Simulation summary

ScInN2 (space group Pmmm) by DFT (r2SCAN) (remark: doubtful: it includes the strain energy of another functional's geometry) => configurational energy (Pmm2 ordering taken as zero) -15.21 meV/atom
AgSbNb2O7 (space group I-4m2), at 2.5 GPa by HSE06+D3(BJ)-ATM => calculated band-gap energy 2.32 eV
HoB2 (space group P6/mmm), +2% biaxial strain in the (0001) plane by MACE-MPA-0 (machine-learned potential) => strain-induced change in total energy 11.43 meV/atom, mean biaxial stress (tension positive) 7.415 GPa
double perovskite LiSr2ReO6 (space group Fm-3m) by DFT (r2SCAN) => formation enthalpy -2.57 eV atom⁻¹
CrMoN2 (space group P-3m1), P-3m1 ordering, 62% unlike pairs by DFT (PBE) (remark: doubtful) => magnetic moment per atom 0.06 μB per atom
TiSiO4 (space group P321) by DFT (r2SCAN) => m_e* 2.44 m0
Li2HgFeF7 (space group Imma) by DFT (r2SCAN) => highest spin magnetic moment among all atomic sites 4.290 μ_B
SnReSe4 (space group P3m1), at 2 GPa by rev-vdW-DF2 => magnetic moment per atom 0.14 μB per atom
rock-salt LiCl (space group Fm-3m), -2% uniaxial strain along [111] by BLYP (remark: without LO-TO splitting) => highest phonon wavenumber at q = 0 (without LO–TO splitting) 133 1/cm; vs measured: LiCl (Fm-3m): highest zone-centre phonon 201 cm⁻¹ (film, far-infrared transmission)
Co5PdNi4 (space group P3m1), (0001) biaxial strain, ε = -0.75% by DFT (PBEsol) => lattice parameter a 2.484 Å, c-axis lattice parameter 20.19 Å, theoretical density 9.788 g/cc, average distance from each atom to its closest neighbor 2.432 Å, shortest Ni–neighbor distance in the first coordination shell 2.421 Å, maximum first-shell Ni–neighbour separation r_max 2.651 Å
BaSrTi2O6 (BST 50/50) (space group I4mm), +4.5% strain along the [100] axis, no transverse cell relaxation by DFT (PBEsol) => strain-induced change in total energy 22.97 meV/atom, uniaxial normal stress (compression negative) 13.14 GPa
wurtzite cadmium(II) telluride (space group P63mc) by Stillinger-Weber (force field) => elastic stiffness coefficient c44 18.20 GPa, ν_VRH 0.298, longitudinal acoustic velocity (polycrystalline average) 3.437 km/s, shear sound speed (polycrystalline) 1.844 km/s, Debye temperature derived from elastic moduli 189.3 K; vs measured: CdTe (F-43m): Poisson's ratio 0.4, longitudinal speed of sound 3.08 km/s; CdTe (zincblende, F-43m): transverse speed of sound 1.7 km/s (300 K), Debye temperature 160 K (calorimetric, low-temperature limit)
Ba2CaTi3O9 (space group Amm2) by LAK (remark: doubtful: it includes the strain energy of another functional's geometry) => formation enthalpy -3.41 eV atom⁻¹
TiVO4 (space group Cm), +3% axial strain in the [010] direction by MACE-MPA-0 (machine-learned potential) => volume per atom 12.3 Å3/atom
HfWO5 (space group Pm) by DFT (PBE) => formation enthalpy -2.65 eV atom⁻¹
ReSTe (space group R3m) by r2SCAN+D3(BJ) => density of states N(E) averaged over approximately E_F ± 0.2 eV 0.786 states/eV per atom, average band velocity magnitude at E_F 2.907 10⁵ m/s
nickeline (nickel monoarsenide), at 5 GPa by PET-MAD-S 1.6 (machine-learned potential) => lowest zone-centre optic mode frequency (negative when imaginary) 128.2 1/cm
GaNbO4 (gallium orthoniobate) (space group P21/c) by SevenNet-l3i5 (machine-learned potential) => lowest zone-centre optic mode frequency (negative when imaginary) -176.1 1/cm
ScLuY2O6 (space group I-42m) by DFT (PBE) (remark: doubtful: it includes the strain energy of another functional's geometry) => formation enthalpy -2.89 eV atom⁻¹
BAs (boron monoarsenide) (space group P-6m2) by r2SCAN+rVV10 => lowest zone-centre optic mode frequency (negative when imaginary) 27.82 1/cm
CoNi3Si8 (space group Cmmm), +1.5% axial strain in the [010] direction by DFT (PBE) => calculated band-gap energy 0.00 eV
B3 magnesium monosulfide by DFT (PBEsol) (remark: without LO-TO splitting) => highest phonon wavenumber at q = 0 (without LO–TO splitting) 332 1/cm; vs measured: MgS (Fm-3m): highest zone-centre phonon 240 cm⁻¹ (infrared spectroscopy)
TiWAl2Co2 (space group C2221) by EAM (force field) => B_0 144 GPa
tetragonal lead(II) titanate (space group P4mm), (110) biaxial strain, ε = -2% by PET-OMat-S (machine-learned potential) (remark: doubtful: it relaxed to a cell whose proportions differ from the given one's by over 8%) => volume per atom 13.6 Å3/atom; vs measured: unstrained PbTiO3 (P4mm): volume 12.66 Å³/atom (90 K, diffraction)